DFT results

Crystal, Symmetry, Case, observed, Method, Remark, Result
(100)-oriented tetragonal InBiGaAlSb₄ surface, "I4̄, No. 82", 15.9 Å slab, -, PBEsol, doubtful: the gap is so narrow that the bands may be crossed or inverted, computed minimum vertical band gap 0.024 eV
monoclinic ordered Hf₀.₂₅Zr₀.₅Ti₀.₂₅Se₂, "P2/m, No. 10", -, -, rev-vdW-DF2, -, heat of formation -1.30 eV per atom
(001)-oriented arsenopyrite-type RuSbS surface, -, 8.6 Å slab, -, PBEsol, -, mean nearest-neighbour distance 2.356 Å; slab thickness between the outermost nuclei 6.816 Å; minimum nearest-neighbour distance 2.241 Å
Na, Pm-3n, "(001) surface, 10.8 Å film", "Na (bcc, Im-3m): work function = 2.75 eV", PW91, -, work function 2.59 eV
orthorhombic lanthanum tantalate, -, -, -, PBEsol, -, G_VRH 69.98 GPa; Young's modulus (Voigt–Reuss–Hill average) 178.6 GPa; Poisson's ratio (Voigt–Reuss–Hill average) 0.276; polycrystalline P-wave velocity 5.358 km/s; S-wave velocity of the polycrystalline material 2.981 km/s; Debye temperature from elastic wave velocities 415.2 K
tetragonal potassium tetrafluoropalladate(II) (K₂PdF₄), "I4/mmm, No. 139", "(001) surface plane, 12.8 Å slab", -, PET-MAD-S 1.6 (machine-learned potential), -, surface energy γ 0.25 J/m2
tetragonal ordered Ga₀.₈Al₀.₂P, "I4̄m2, No. 119", -, -, PET-MAD-S 1.6 (machine-learned potential), -, G_VRH 48.71 GPa; Young's modulus (Voigt–Reuss–Hill average) 121.1 GPa; elastic stiffness coefficient c11 152.2 GPa; elastic stiffness coefficient c12 25.89 GPa; elastic stiffness coefficient c13 56.73 GPa; elastic stiffness coefficient c33 122.7 GPa
ordered Sc₀.₅Al₀.₅N, -, "(112̄0)-oriented slab, slab thickness ca. 8 Å, Miller indices {110} referred to the underlying cubic lattice", -, HSE06, -, computed E_gap 1.74 eV
sudburyite (palladium antimonide), -, "Pb_Sb defect, 1-in-16 replacement", -, PBE, doubtful: it includes the strain energy of another functional's geometry, energy of substitution 0.28 eV
Ge3Si, P63mc, "(10-10) surface, 6.9 Å film, hydrogen-capped", -, PBEsol, -, VBM depth below vacuum 4.55 eV
hexagonal TaCrN₂, "P6̄, No. 174", -, -, PBEsol, -, volumetric mass density 10.75 g/cc; mean nearest-neighbour distance 1.982 Å; cell parameter a 4.993 Å; length of lattice vector c 5.603 Å; mean bond length at the Cr site for 3-fold coordination 1.992 Å
Sb2O3, Pccn, -, "optical gap = 3.32 eV (taking the transition as direct, at an unstated temperature, by diffuse reflectance, on a powder)", HSE06, -, computed minimum vertical band gap 2.934 eV
hcp copper, -, "V_Cu⁰ defect, 36-atom supercell at +2% equibiaxial strain parallel to (0001), pure elements as reservoirs", "Cu (fcc, Fm-3m): vacancy formation energy = 1.17 eV (differential dilatometry)", PET-MAD-S 1.6 (machine-learned potential), -, E_f 1.23 eV
(001)-oriented monoclinic Ni₃Sn₂Sb₂ surface, "C2/m, No. 12", 5.1 Å slab, -, PBEsol, -, work function 4.34 eV
ferroelectric lithium tantalate, "R3c, No. 161", "V_Ta⁰ defect, 40 atoms per supercell", -, revPBE, -, cell spin magnetic moment 5 Bohr magnetons; highest spin moment of any atom 1.005 Bohr magnetons
orthorhombic Mo₃Ru₅, "Pmm2, No. 25", "W_Mo defect (next to 4 Mo and 8 Ru), 1-in-12 substitution, +3% biaxial epitaxial strain on (001), i.e. {10-10} referred to the hexagonal parent cell", -, optB86b-vdW, -, electronic density of states near the Fermi level (within about 0.4 eV) 1.013 states/eV per atom